Calculated properties

formula; space group; system; method; volume [Å³ per atom]; lab value
α-LiFeO2-type LiInO2; -; +1.2% biaxial strain parallel to (001); DFT (PBE); 11; -
hexagonal-diamond Ge; P63/mmc; -; rev-vdW-DF2; 24; Ge (Fd-3m): volume = 22.64 Å³/atom (298 K, diffraction)
RuCoAl2; #123; -; MACE-MPA-0 (machine-learned potential); 13; -
CaMg2Sb2; #164; +0.5% uniaxial strain parallel to [11-20]; DFT (PBE); 29; unstrained CaMg2Sb2 (P-3m1): volume = 28.51 Å³/atom (diffraction)
HfWO5; I4mm; -; DFT (PBE); 20; -
CdI2-type MgI2; -; -; DFT-LDA; 33; volume = 34.18 Å³/atom (150 K, diffraction)
Sc2AlN3; #164; +0.8% uniaxial strain parallel to [0001]; DFT (PBEsol); 10; -
Hg2SSe; #156; -1% biaxial strain parallel to (0001); DFT-LDA; 26; -
Ni2CuSn; #38; at 6 gigapascals; CHGNet 0.3.0 (machine-learned potential); 13; Ni2CuSn (Fm-3m) at ambient pressure: volume = 13.05 Å³/atom (diffraction)
Cs2SnBr6; #225; -; PET-MAD-S 1.6 (machine-learned potential); 36; -
rock-salt ScN; -; -; r²SCAN+SOC; 11; volume = 10.94 Å³/atom (diffraction)
Pb2TiZrO6; #225; -; MACE-MPA-0 (machine-learned potential); 14; -